Computed values

Within HSEsol, a sheet of As2SeTe2 (on the lattice of Sb2SeTe2) is found to have an EA of 5.20 eV.

Within DFT (LDA), CoPd (space group P-6m2) (-2.4% uniaxial strain along [11-20]) is found to have a N(E) within ~0.2 eV of E_F of 1.050 states/eV per atom, a mean Fermi velocity ⟨v_F⟩ of 3.257 10⁵ m/s, a spin polarization around the Fermi energy of -72.62 % and a maximum site-projected spin moment of 1.872 μ_B. As measured, unstrained Co0.5Pd0.5 (alloy, Fm-3m) has an ordered moment of 1.97 μB (for Co, magnetic diffuse neutron scattering).